First-principles data

Task: estimate the WC result for anticotunnite lithia.
Answer: computed energy gap 5.73 eV
Measurements on Li2O (Fm-3m) find a band gap of 8.0 eV (single crystal).

Q: What does PBEsol0+SOC give for rhombohedral Mg₂Cd₂SeTe₃ in R3m?
A: The computed energy gap is 2.24 eV.

Task: estimate the HSE06+D3(BJ) result for monoclinic Pt₂ZrHfS₈ in C2/m.
Answer: computed energy gap 0.86 eV

Task: estimate the HSE06 result for Zr2CuPdAl2 in C2/m.
Answer: computed energy gap 0.00 eV

Task: estimate the HISS result for tetragonal Sn₂HgNiY in I4̄m2.
Answer: computed energy gap 0.00 eV

Q: What does HSE06 give for monoclinic HgCs₂Po₂ in C2/m (under uniaxial strain of +1.5% in the [001] direction)?
A: The computed energy gap is 1.45 eV.

Q: What does MGGAC give for Li4Se3S in P3m1 (+3.6% shear strain between [0001] and [11-20])?
A: The computed energy gap is 1.34 eV.

Task: estimate the r²SCAN result for tetragonal ZnMgLa₂N in P4/mmm (pressurized to 4.5 GPa).
Answer: computed energy gap 0.00 eV

Q: What does HSE06 give for GaAlBP3 in P3m1 (at 4 GPa)?
A: The computed energy gap is 1.56 eV.

Task: estimate the LDA result for orthorhombic Ta₃CN₂ in Ima2.
Answer: computed energy gap 0.00 eV

Task: estimate the LDA result for BiSbAlS4Cl in Cm.
Answer: computed energy gap 1.45 eV

Q: What does rev-vdW-DF2 give for Ba2CaSr3F6 in C2/m?
A: The computed energy gap is 0.00 eV.

Task: estimate the PBE0 result for B4P2AsSb in P-4m2 (-4.5% uniaxial strain along [001]).
Answer: computed energy gap 1.75 eV

Task: estimate the PBEsol result for Ga2NP in R3m (-1.5% biaxial strain in the (0001) plane).
Answer: computed energy gap 0.00 eV

Task: estimate the HSE06 result for chalcopyrite AGSe in I4̄2d.
Answer: computed energy gap 1.42 eV
Experimentally, it has a band gap of 1.8 eV (powder, optical band gap).

Task: estimate the HISS result for TiZn5 in P2/m.
Answer: computed energy gap 0.00 eV